Q: What does r2SCAN+SOC give for a neutral Al-on-Cu antisite in TaCu2Al in P4/mmm (32-atom cell)?
A: The DOS within ~0.4 eV of E_F is 0.418 states/eV per atom.

Task: estimate the r2SCAN meta-GGA result for a neutral Zr vacancy (5-fold site) in Zr2N2O in C2/m (30-atom cell).
Answer: computed width of the largest electronic gap close to E_F 1.193 eV and computed energy separation between the highest filled and lowest empty states 0.606 eV

Q: What does r2SCAN meta-GGA give for TaMn₅Al₄ in P4/mmm?
A: The DOS within ~0.2 eV of E_F is 0.524 states/eV per atom, the spin polarization near the Fermi level is -21.95 % and the maximum spin magnetic moment on a single atom is 3.458 μ_B.

Task: estimate the WC result for SrBiF₅(110) in C2/c (8.4 Å thick).
Answer: electron affinity χ 2.1 eV

Q: What does optB88-vdW give for Cs4Pb2Cl4IBr3 in Amm2?
A: The formation energy is -2.0 eV/atom.

Task: estimate the HSE06 hybrid DFT result for Si substituting for Fe in LiLa2FeO6 in R-3 (1 in 4) (remark: not the ground state).
Answer: computed width of the largest electronic gap close to E_F 1.913 eV, computed energy separation between the highest filled and lowest empty states 0.613 eV, net spin magnetic moment per cell 10 μ_B and maximum spin magnetic moment on a single atom 2.704 μ_B

Q: What does HSE06 hybrid DFT give for BaSrFe4Se8 in P4/m (remark: not the ground state; doubtful: it includes the strain energy of another functional's geometry)?
A: The formation energy is -0.8 eV/atom.

Q: What does r2SCAN meta-GGA give for a neutral Ag-on-Sn antisite defect in Nb₄AgSnC₂ in P6̄m2 (32 atoms per supercell, pure elements as reference)?
A: The defect formation enthalpy ΔH_f is 0.0 eV.

Task: estimate the BLYP result for Ni2CuIn2 in P3m1.
Answer: DOS within ~0.2 eV of E_F 0.553 states/eV per atom

Task: estimate the r2SCAN+D3(BJ)-ATM result for a freestanding sheet of AsS₂ in C2 (2 monolayers).
Answer: m_h* (harmonic average over directions) 0.494 m₀

Task: estimate the r2SCAN meta-GGA result for Hf substituting for Lu in LuCuPbSe3 in Cmcm (1 in 6).
Answer: substitutional energy 2.0 eV

Q: What does DFT (PBEsol) give for a Ta atom occupying a Pb lattice site in lead dioxide (PbO₂) in Pnma (1-in-8 replacement)?
A: The substitutional energy is -7.2 eV.

Q: What does rev-vdW-DF2 give for a (100)-oriented film of NbIr₂Cu (t_film ≈ 8 Å, surface ∥ parent {110}_tet, Zn replacing the outermost Cu)?
A: The work function is 4.9 eV.

Q: What does r2SCAN+rVV10 give for a freestanding sheet of Hf₂TaS₃Te₃ in Cm (1 monolayer)?
A: The DOS within ~0.2 eV of E_F is 0.420 states/eV per atom.

Q: What does BLYP give for the (10-11) surface of Ni2Sn3 in R-3c (10.5 Å film)?
A: The work function is 3.9 eV.

Q: What does r2SCAN meta-GGA give for a neutral As-site vacancy (8-fold site) in Ba₂La₄As₃N₂ in I4/mmm (33-atom host supercell)?
A: The mean radial shift ⟨Δr⟩ of the defect's first neighbours (negative if inward) is 0.047 angstrom and the maximum host-atom displacement is 0.072 angstrom.

Q: What does HISS+SOC give for a (100)-oriented film of Ba₂As (thickness ~10 Å, Ca replacing the outermost Ba atoms)?
A: The work function is 1.9 eV.

Q: What does HSE06 hybrid DFT give for a neutral Ir-site vacancy (site 3 of 3) in La₂Ir₄GaAs₃ in P4̄m2 (30 atoms per supercell, pure elements as reference) (remark: doubtful: it includes the strain energy of another functional's geometry)?
A: The defect formation enthalpy ΔH_f is 1.1 eV.

Q: What does PBEsol+DMFT give for NbMoCo4 in P-6m2?
A: The largest persistent d-electron local moment in the paramagnet is 0.331 μ_B and the largest instantaneous d-electron local moment is 1.795 μ_B.

Task: estimate the r2SCAN meta-GGA result for Ca₃Mn₂O₇ in Cmc2₁ (remark: not the ground state).
Answer: computed width of the largest electronic gap close to E_F 1.022 eV and computed energy separation between the highest filled and lowest empty states 1.022 eV
In experiments on it, the band gap is 1.29 eV (polycrystal, 295 K, diffuse reflectance).

Q: What does DFT-LDA give for a neutral Pd vacancy in Sc4PdNi2Cu in R-3m (32-atom cell, from the pure elements) (remark: doubtful: it includes the strain energy of another functional's geometry)?
A: The defect formation enthalpy ΔH_f is 2.7 eV.

Task: estimate the rVV10 result for a freestanding sheet of HgPF₆Br in P1 (1 monolayer).
Answer: energy of cleavage 0.4 J/m^2

Task: estimate the r2SCAN meta-GGA result for BaCaCdAsBi(100) in Cmc2₁ (9.1 Å thick).
Answer: electron affinity χ 2.9 eV

Task: estimate the HSE06 hybrid DFT result for a neutral Nb-site vacancy (site 2 of 2) in HfTaNbN₃ in P3m1 (48 atoms per supercell, pure elements as reference) (remark: doubtful: it includes the strain energy of another functional's geometry).
Answer: defect formation enthalpy ΔH_f 3.8 eV

Task: estimate the HSE06 hybrid DFT result for a (100)-oriented film of CuFeSb (thickness t ≈ 8 Å).
Answer: DOS within ~0.2 eV of E_F 0.235 states/eV per atom, spin polarization near the Fermi level 26.81 % and maximum spin magnetic moment on a single atom 3.160 μ_B

Task: estimate the r2SCAN meta-GGA result for Ni substituting for Zn in La3Pt4Zn4 in C2/m (1 in 12).
Answer: substitutional energy 0.7 eV

Q: What does LAK give for an In atom occupying a Zn lattice site in YRu₂Zn₂C in P4/mmm (x_In = 25%)?
A: The DOS within ~0.4 eV of E_F is 0.375 states/eV per atom.

Q: What does vdW-DF give for a neutral Rh vacancy in Li2RhGa in F-43m (32-atom cell, from the pure elements) (remark: doubtful: it includes the strain energy of another functional's geometry)?
A: The defect formation enthalpy ΔH_f is 1.4 eV.

Q: What does DFT (PBEsol) give for the (11-20) surface of RhCo3Ni2 in P3m1 (7.6 Å film)?
A: The DOS within ~0.2 eV of E_F is 1.333 states/eV per atom, the spin polarization near the Fermi level is -60.32 % and the maximum spin magnetic moment on a single atom is 1.991 μ_B.

Q: What does r2SCAN meta-GGA give for RbNaTlBi(112̄0) in R3m (5.3 Å thick)?
A: The surface formation energy is 0.2 J/m^2.

Q: What does r2SCAN meta-GGA give for a F atom occupying an O lattice site in rhombohedral perovskite LaCuO₃ (1-in-24 replacement)?
A: The DOS within ~0.4 eV of E_F is 0.251 states/eV per atom.

Q: What does r2SCAN meta-GGA give for a Si atom occupying a P lattice site in Al₂PBi in I4̄2d (1-in-8 replacement)?
A: The substitutional energy is 2.1 eV.